Sc4AlN5 (space group C2/m) by PET-OMAD-S (machine-learned potential) -> Hill-averaged shear modulus GH 156.3 GPa, VRH Young's modulus 375.3 GPa, Poisson's ratio (Voigt–Reuss–Hill average) 0.200, polycrystalline longitudinal sound velocity 9.810 km s⁻¹, isotropic aggregate VS 6.005 km s⁻¹, Debye temperature from elastic wave velocities 898.5 K
trigonal AlMn8Nb2Zr (space group P3m1, trigonal) by SevenNet-0 (machine-learned potential) -> Hill-averaged shear modulus GH 28.88 GPa, VRH Young's modulus 82.23 GPa, elastic tensor component C11 221.0 GPa, elastic tensor component C12 160.1 GPa, elastic tensor component C13 157.6 GPa, elastic tensor component C33 228.4 GPa
trigonal Ga4Se3Te (space group P3m1, trigonal) by SevenNet-l3i5+D3(BJ) (machine-learned potential) -> Hill-averaged shear modulus GH 11.48 GPa, VRH Young's modulus 30.40 GPa, elastic tensor component C11 63.23 GPa, elastic tensor component C12 28.03 GPa, elastic tensor component C13 13.74 GPa, elastic tensor component C33 36.73 GPa
zinc-blende boron arsenide by r2SCAN -> Hill-averaged shear modulus GH 136.8 GPa, VRH Young's modulus 310.8 GPa, elastic tensor component C11 290.2 GPa, elastic tensor component C12 68.08 GPa, elastic tensor component C44 157.3 GPa, Poisson's ratio (Voigt–Reuss–Hill average) 0.136 [lab value: shear modulus = 128 GPa (zincblende, single crystal, averaged), Young's modulus = 388 GPa (cubic, single crystal), C11 = 285 GPa (cubic, single crystal, 298 K), C12 = 79.5 GPa (zinc blende, single crystal, from C11 and literature bulk modulus), C44 = 149 GPa (cubic, single crystal, 298 K), Poisson's ratio = 0.22 (cubic)]
rhombohedral AsK4PZn (space group R3m, rhombohedral) by MACE-MPA-0 (machine-learned potential) -> Hill-averaged shear modulus GH 7.74 GPa, VRH Young's modulus 19.77 GPa, maximum zone-centre phonon frequency ω_max of the modelled cell 380.8 cm⁻¹, Poisson's ratio (Voigt–Reuss–Hill average) 0.276, polycrystalline longitudinal sound velocity 3.394 km s⁻¹, isotropic aggregate VS 1.887 km s⁻¹
tetragonal Cd4S4SbY (space group P4/mmm, tetragonal) by MACE-MPA-0 (machine-learned potential) -> Hill-averaged shear modulus GH 19.04 GPa, VRH Young's modulus 50.09 GPa, elastic tensor component C11 93.99 GPa, elastic tensor component C12 38.61 GPa, elastic tensor component C13 19.62 GPa, elastic tensor component C33 71.97 GPa
tetragonal B4CoCr4Fe (space group P4/m, tetragonal) by SevenNet-l3i5 (machine-learned potential) -> Hill-averaged shear modulus GH 131.5 GPa, VRH Young's modulus 345.1 GPa, elastic tensor component C11 429.2 GPa, elastic tensor component C12 201.2 GPa, elastic tensor component C13 268.4 GPa, elastic tensor component C33 425.3 GPa
orthorhombic Hg3Te5Zn2 (space group Imm2, orthorhombic) by MACE-MPA-0 (machine-learned potential) -> Hill-averaged shear modulus GH 16.00 GPa, VRH Young's modulus 41.98 GPa, maximum zone-centre phonon frequency ω_max of the modelled cell 162.3 cm⁻¹, Poisson's ratio (Voigt–Reuss–Hill average) 0.312, polycrystalline longitudinal sound velocity 2.956 km s⁻¹, isotropic aggregate VS 1.545 km s⁻¹
In2BN3 (space group Cmc21) by PET-MAD-S 1.6 (machine-learned potential) -> Hill-averaged shear modulus GH 97.86 GPa, VRH Young's modulus 253.0 GPa, maximum zone-centre phonon frequency ω_max of the modelled cell 863.4 cm⁻¹, mixing enthalpy with respect to P63mc InN and P63mc BN 235.8 meV per atom, Poisson's ratio (Voigt–Reuss–Hill average) 0.292, polycrystalline longitudinal sound velocity 6.950 km s⁻¹
Ga4AsPSb2 (space group Pm) by PBE -> Hill-averaged shear modulus GH 34.46 GPa, VRH Young's modulus 85.24 GPa, maximum zone-centre phonon frequency ω_max of the modelled cell 325.4 cm⁻¹, mixing enthalpy with respect to Pmc21 Ga2AsSb and Pmc21 Ga2PSb 2.457 meV per atom, Poisson's ratio (Voigt–Reuss–Hill average) 0.237, calculated Vickers hardness (empirical relation) 5.203 GPa
orthorhombic CN2NbTa2 (space group Amm2, orthorhombic) by PET-MAD-S 1.6 (machine-learned potential) -> Hill-averaged shear modulus GH 162.4 GPa, VRH Young's modulus 406.3 GPa
L12 Ni3Pd by MEAM (force field) -> Hill-averaged shear modulus GH 78.47 GPa, VRH Young's modulus 206.5 GPa, maximum zone-centre phonon frequency ω_max of the modelled cell 278.5 cm⁻¹, enthalpy of mixing ΔH_mix with respect to pure Fm-3m nickel and Fm-3m palladium 18.16 meV per atom, Poisson's ratio (Voigt–Reuss–Hill average) 0.316, polycrystalline longitudinal sound velocity 5.487 km s⁻¹
Cs2Rb3KBr6 (space group Cmmm) by PBE -> Hill-averaged shear modulus GH 6.52 GPa, VRH Young's modulus 16.84 GPa, maximum zone-centre phonon frequency ω_max of the modelled cell 92.51 cm⁻¹, mixing enthalpy with respect to P4/mmm CsRbBr2 and P4/mmm RbKBr2 6.129 meV per atom, Poisson's ratio (Voigt–Reuss–Hill average) 0.291, polycrystalline longitudinal sound velocity 2.425 km s⁻¹
orthorhombic AlN6Sc3Y2 (space group Pmmm, orthorhombic) by PET-OMat-S (machine-learned potential) -> Hill-averaged shear modulus GH 122.5 GPa, VRH Young's modulus 298.9 GPa, maximum zone-centre phonon frequency ω_max of the modelled cell 659.5 cm⁻¹
trigonal CHfNW (space group P3m1, trigonal) by SevenNet-0 (machine-learned potential) -> Hill-averaged shear modulus GH 100.5 GPa, VRH Young's modulus 275.0 GPa, elastic tensor component C11 478.4 GPa, elastic tensor component C12 264.4 GPa, elastic tensor component C13 247.7 GPa, elastic tensor component C33 682.6 GPa
monoclinic Ag6Cu8NiPt (space group Pm, monoclinic) by SevenNet-l3i5 (machine-learned potential) -> Hill-averaged shear modulus GH 32.24 GPa, VRH Young's modulus 89.01 GPa, maximum zone-centre phonon frequency ω_max of the modelled cell 261.1 cm⁻¹, mixing enthalpy with respect to R3m PtAg3Cu4 and R3m NiAg3Cu4 -6.855 meV per atom
monoclinic PdPtTe2 (space group C2/m, monoclinic) by PET-OMAD-S (machine-learned potential) -> Hill-averaged shear modulus GH 13.81 GPa, VRH Young's modulus 38.97 GPa
rhombohedral LiNaNb2O6 (space group R3, rhombohedral) by PBEsol -> Hill-averaged shear modulus GH 56.65 GPa, VRH Young's modulus 144.1 GPa, mixing enthalpy with respect to R3c LiNbO3 and R3c NaNbO3 16.66 meV per atom, Poisson's ratio (Voigt–Reuss–Hill average) 0.272, polycrystalline longitudinal sound velocity 6.292 km s⁻¹, isotropic aggregate VS 3.523 km s⁻¹
monoclinic Cd4SSeTe4Zn2 (space group C2, monoclinic) by Stillinger-Weber (force field) -> Hill-averaged shear modulus GH 23.33 GPa, VRH Young's modulus 60.76 GPa, maximum zone-centre phonon frequency ω_max of the modelled cell 385.7 cm⁻¹, mixing enthalpy with respect to Imm2 Cd2ZnSTe2 and Imm2 Cd2ZnSeTe2 -0.108 meV per atom, Poisson's ratio (Voigt–Reuss–Hill average) 0.302, polycrystalline longitudinal sound velocity 3.810 km s⁻¹
orthorhombic BiNa2SbSe4 (space group Imma, orthorhombic) by MACE-MPA-0 (machine-learned potential) -> Hill-averaged shear modulus GH 18.92 GPa, VRH Young's modulus 48.00 GPa, maximum zone-centre phonon frequency ω_max of the modelled cell 180.8 cm⁻¹, mixing enthalpy with respect to Fd-3m NaBiSe2 and Fd-3m NaSbSe2 -2.007 meV per atom
monoclinic GeO6SnZn2 (space group C2/m, monoclinic) by rigid-ion Morse (force field) -> Hill-averaged shear modulus GH 79.03 GPa, VRH Young's modulus 202.7 GPa, maximum zone-centre phonon frequency ω_max of the modelled cell 867.1 cm⁻¹, mixing enthalpy with respect to C2/m ZnSnO3 and C2/m ZnGeO3 8.289 meV per atom, Poisson's ratio (Voigt–Reuss–Hill average) 0.283, polycrystalline longitudinal sound velocity 6.571 km s⁻¹
ilmenite-type lithium tantalate by PBEsol -> Hill-averaged shear modulus GH 38.00 GPa, VRH Young's modulus 99.95 GPa, elastic tensor component C11 230.8 GPa, elastic tensor component C12 113.1 GPa, elastic tensor component C13 20.15 GPa, elastic tensor component C33 122.0 GPa [lab value: LiTaO3 (R3c): Young's modulus = 200 GPa (approximate value); LiTaO3 (trigonal, R3c): shear modulus = 92.02 GPa (298 K, Hill average of measured adiabatic single-crystal elastic constants)]
RuRhAgAl (space group F-43m) by PET-OMat-S (machine-learned potential) -> Hill-averaged shear modulus GH 49.66 GPa, VRH Young's modulus 136.1 GPa, elastic tensor component C11 202.8 GPa, elastic tensor component C12 161.4 GPa, elastic tensor component C44 87.97 GPa, Poisson's ratio (Voigt–Reuss–Hill average) 0.370
tetragonal CMo2NTi2 (space group I-4m2, tetragonal) by PET-OMat-S (machine-learned potential) -> Hill-averaged shear modulus GH 81.13 GPa, VRH Young's modulus 213.4 GPa, elastic tensor component C11 411.5 GPa, elastic tensor component C12 115.2 GPa, elastic tensor component C13 123.2 GPa, elastic tensor component C33 237.9 GPa